Experiment gives ScCuO2 (P63/mmc) a volume of 12.78 Å³/atom (200 K, diffraction). mBEEF predicts that 2H-ScCuO2 (P63/mmc) has a cell volume per atom of 13.1 Å^3/atom.
TM predicts that HfSnO4 (P21/c) has a cell volume per atom of 12.4 Å^3/atom.